Computed values

According to DFT (PBEsol), the In_Si defect (site 2 of 2) in NiPtSi2 in Pmn21, No. 31 (with 6.25% indium) has a lattice parameter a of 3.494 angstrom, a length of lattice vector b of 5.389 angstrom, a cell length c of 5.827 angstrom, an average distance from the dopant site to its 8 nearest neighbors of 2.664 angstrom and a volume change per atom of 1.986 %.
According to PET-OMat-S (machine-learned potential), yttrium(III) oxide (Y2O3) in R-3c, No. 167 has a mean atomic volume of 14.8 Å3/atom. As measured, Y2O3 (Ia-3) has a volume of 14.89 Å³/atom (diffraction).
At the DFT (PBEsol) level, Sb substituting for Si (next to 3 Co and 6 Ti) in Ti3Co3GeSi2 in P-6 (1 in 6) shows an energy of substitution of 1.57 eV.
At the DFT (PBEsol) level, the (001) surface of IrO2 in P42/mnm (6.4 Å film) (remark: doubtful: it includes the strain energy of another functional's geometry) shows a surface energy per unit area of 2.55 J/m².
At the DFT (PBE) level, the (110) half-Heusler FeVSb surface (10.2 Å thick) (remark: doubtful) shows a mean nearest-neighbor separation of 2.392 angstrom, a film thickness measured between the outermost atomic centers of 8.680 angstrom and a minimum nearest-neighbour distance of 2.225 angstrom.
According to DFT (PBE), Cs3TeF in Pm-3m has a lattice parameter a of 5.917 angstrom.
At the MS2 level, the Au_Ag defect in metallic silver (Ag) in Fm-3m, No. 225 (with 12.5% gold) (remark: doubtful: the k-mesh, or the interpolation on it, may be too coarse) shows a density of states within about 0.4 eV of the Fermi energy of 0.283 states/eV per atom.
According to SevenNet-l3i5 (machine-learned potential), W3TaGeSi7 in Cm, No. 8 has a Voigt–Reuss–Hill shear modulus of 92.35 GPa, a Young's modulus E in the Hill approximation of 244.3 GPa and a Poisson's ratio ν_H in the Hill approximation of 0.323.
At the revPBE level, a 2D form of SnTaTe4 in P2/m, No. 10 (2-layer stack) shows a vacuum work function of 4.83 eV.
According to DFT (PBEsol), Ga5AlPN5 in Cm has an average bond length from N to its 4 closest atoms of 1.974 angstrom and an average bond length from P to its 4 closest atoms of 2.214 angstrom.
At the DFT (PBE) level, the (11-20) PbCuLi surface in P63/mmc, No. 194 (7.0 Å thick) shows a vacuum work function of 4.07 eV.
At the GFN1-xTB (tight binding) level, GeSi4 in C2/m shows a calculated largest E_g near the Fermi energy of 0.391 eV and a calculated HOMO-LUMO gap of 0.391 eV. In the lab, Si0.8Ge0.2 (alloy, amorphous) shows an optical gap of 1.62 eV (film, hydrogenated (a-Si1-xGex:H), glow discharge).
At the DFT-LDA level, the (11-20) surface of Ge6SiC in P3m1 (5.7 Å film) (remark: doubtful: it includes the strain energy of another functional's geometry) shows a surface energy per unit area of 0.94 J/m².
According to PBEsol+D3(BJ), a 2D form of Sb2Te2S (remark: doubtful: it includes the strain energy of another functional's geometry) has an enthalpy of mixing from the two-dimensional end members Sb2Te3 and Sb2S3 of the same structure type of 21.41 meV atom⁻¹.
According to DFT (PBE), the (010) Al2GaScN4 surface in Cm, No. 8 (4.9 Å thick) has a mean nearest-neighbor separation of 1.873 angstrom, a film thickness measured between the outermost atomic centers of 3.506 angstrom and a minimum nearest-neighbour distance of 1.804 angstrom.
According to PET-OMat-S+D3(BJ) (machine-learned potential), the (11-20) wurtzite indium monoantimonide surface (9.4 Å thick) has a surface energy per unit area of 0.49 J/m².